First-principles data

Crystal; Space group; Case; Method; Remark; Result; observed
Al₆C₃N₂; R3̄m, rhombohedral; -; HSE06; -; largest eigenvalue of the κl tensor at room temperature (HSE06 + BTE) 46.46 W/m·K; -
Sr₃Pd₂Au₃; Cmcm, orthorhombic; -; PBEsol; -; "shear elastic modulus 20 GPa; Young's modulus of elasticity 53 GPa"; -
γ-Sr₂GeSe₄; -; -; HSE06; -; "theoretical minimum direct band gap 2.70 eV; theoretical Eg^SOC 2.58 eV"; band gap 2.0 eV (optical)
Ca₂HgSe₃; Cc, monoclinic; -; G0W0 from r2SCAN (with r2SCAN's spin-orbit coupling added); -; "theoretical direct QP gap (G₀W₀+SOC) 2.94 eV; theoretical G0W0+SOC direct–fundamental gap difference 0.04 eV"; -
Ho₃P₂S; Immm, orthorhombic; -; r2SCAN; -; average volume per atom 22 Å³ per atom; -
Hf₂Pd₃Cu; P4mm, tetragonal; -; r2SCAN; -; magnetic moment 0.0 Bohr magnetons per atom; -
Al₂VO₅; Pnnm, orthorhombic; -; r2SCAN; -; theoretical band gap Eg 0.6 eV; -
AgZn2InSe4; Pmn21; gap: HSE06, wavelength: 1550, thickness: 500; an independent-particle absorption spectrum (r2SCAN+rVV10, shifted to HSE06's gap); -; "theoretical absorption onset relative to the band gap 0.08 eV; real part of the complex refractive index at 1550 nm 2.61; refractive-index anisotropy at 1550 nm 0.034"; -
VFe₄Co; P3m1, trigonal; (101̄3) facet; r2SCAN; -; γ_surf 2.8 J/m^2; -
TiZnAl₂; P4/mmm, tetragonal; -; r2SCAN; -; formation energy -0.4 eV per atom; TiZnAl2 (alloy, Pm-3m): formation enthalpy -140 kJ/mol (300 K, direct drop calorimetry)
AuAlTe₂; I4̄2d, tetragonal; -; HSE06 with spin-orbit coupling where it matters, at 300 K; -; m*_DOS,e (HSE06) 0.09 m_e; -
Hf3SiC; Cmcm; -; Eliashberg theory (on r2SCAN's linear response, with PBEsol's spin-orbit correction); -; "product λ⟨ω²⟩ of EPC constant and mean square phonon frequency in r2SCAN, with any SOC correction 376 meV²; Allen–Dynes logarithmic average frequency 20.2 meV"; -
Sr2MgWO6; I4/m; -; HSE06, on the structure from r2SCAN, of the electrons alone, at long wavelengths; -; "HSE06 birefringence 0.009; index of refraction calculated with HSE06 1.967"; -
cadmium(II) selenide; P3₂21, trigonal; -; vdW-DF-cx; -; magnetic moment 0.0 Bohr magnetons per atom; -
Ag₃SbO₄; P4₁22, tetragonal; -; HSE06; without LO-TO splitting; ω_max(Γ) 653 cm-1; -
TaZn₂Ga; P4/mmm, tetragonal; -; r2SCAN, from the optical spectrum; -; intraband plasma frequency 5.37 eV; -
Ni₂AlSi₃; P4̄m2, tetragonal; -; r2SCAN; -; "shear elastic modulus 87 GPa; Young's modulus of elasticity 223 GPa"; -
SrCu₃Ru₄O₁₂; Im3̄, cubic; -; r2SCAN; -; "imaginary part of the interband dielectric function averaged over 800–2500 nm 9.7; spectrally averaged (700–1350 nm) volume-normalised absorption of a small nanosphere in water 14.1 μm² per μm³; spectrally averaged (400–700 nm) volume-normalised absorption of a small nanosphere in water 15.8 μm² per μm³"; -
ordered Mg₀.₄Cd₀.₆Te₀.₂S₀.₈; Cmc2₁, orthorhombic; temperature: 900, bands: hse06, carriers: electrons, doping: 19; AMSET without the carriers' screening of phonons (r2SCAN's bands fitted to HSE06's, with spin-orbit coupling); -; "thermoelectric power from AMSET for 10¹⁹ electrons/cm³ at 900 K -243 μV/K; n-type PF_max at 900 K calculated with AMSET 3.9 μW/(cm K²); maximum n-type power factor along the best axis at 900 K (AMSET) 4.1 μW/(cm K²); AMSET peak σS² along the most favourable axis divided by σS² along the least favourable axis at equal n-type doping and 900 K 1.1; ZT at optimal n-type doping (T = 900 K, assumed κL) 0.28"; -
Tl₃TaO₄; P6₃, hexagonal; -; r2SCANh; -; ε(0) 9; -
Zr₈O₃N; P2/m, monoclinic; (100) facet; r2SCAN; -; electron work function 4.2 eV; -
Ba₂CdTeO₆; R3̄, rhombohedral; (0001) facet; r2SCAN; -; VBM depth below vacuum 4.6 eV; -
HgCd4S5; R3m; -; HSE06; -; theoretical minimum direct band gap 1.51 eV; -
chalcopyrite MgSiAs2; I-42d; -; r2SCAN; -; "shear elastic modulus 32 GPa; Young's modulus of elasticity 83 GPa"; -